First-principles data

1. Rh2CoSe4 (space group No. 12): DFT-PBEsol density of states within about 0.2 eV of the Fermi level 0.691 states/eV per atom, spin polarisation near the Fermi level -16.41 %, largest spin moment on one atom 0.564 μB
2. orthorhombic NiGe (space group Pnma): DFT (LDA) density of states within about 0.2 eV of the Fermi level 0.325 states/eV per atom
3. CdCo3Ca2 (space group No. 166), ++− spin pattern: DFT (LDA) density of states within about 0.2 eV of the Fermi level 1.509 states/eV per atom, spin polarisation near the Fermi level -0.19 %, largest spin moment on one atom 0.786 μB, energy relative to the parallel start 119.8 meV per Co atom
4. U2AsN2 (space group No. 164): PBEsol+SOC (remark: doubtful) density of states within about 0.2 eV of the Fermi level 1.794 states/eV per atom, largest spin moment on one atom 0.954 μB, largest orbital moment on one atom, in size 1.437 μB; vs experimental value: ordered moment 1.6 μB (for U, 4 K, neutron diffraction)
5. IrCoSi (space group P4/nmm): DFT-HSE06 density of states within about 0.2 eV of the Fermi level 0.390 states/eV per atom
6. GaAu2CoSc4 (space group No. 166): DFT-PBEsol density of states within about 0.2 eV of the Fermi level 0.672 states/eV per atom, shear modulus (Hill average) 37.69 GPa, Young's modulus (Hill average) 101.6 GPa, elastic constant C11 166.5 GPa, elastic constant C12 97.55 GPa, elastic constant C13 71.09 GPa
7. Zn2Cr4CAs (space group No. 164): DFT-HSE06 density of states within about 0.2 eV of the Fermi level 0.340 states/eV per atom, spin polarisation near the Fermi level -23.66 %, largest spin moment on one atom 3.896 μB
8. Ni3V (space group No. 194): MGGAC density of states within about 0.2 eV of the Fermi level 0.803 states/eV per atom
9. Zn3Pt (space group No. 139): DFT-PBEsol density of states within about 0.2 eV of the Fermi level 0.229 states/eV per atom, mean Fermi velocity 9.766 10⁵ m/s, shear modulus (Hill average) 58.40 GPa, Young's modulus (Hill average) 155.5 GPa, elastic constant C11 200.3 GPa, elastic constant C12 154.8 GPa
10. ZrS (space group No. 129), (110) in-plane biaxial strain of -3%: GFN1-xTB (tight binding) density of states within about 0.2 eV of the Fermi level 3.559 states/eV per atom, mean Fermi velocity 0.883 10⁵ m/s, mean in-plane stress, positive in tension -4.549 GPa
11. La2MnRu3As4 (space group P-4m2), on the lattice of La2MnCo3As4: SOGGA density of states within about 0.2 eV of the Fermi level 0.696 states/eV per atom, spin polarisation near the Fermi level -13.61 %, largest spin moment on one atom 2.771 μB
12. NiIr2 (space group No. 164): DFT-r2SCAN density of states within about 0.2 eV of the Fermi level 1.195 states/eV per atom, mean Fermi velocity 4.204 10⁵ m/s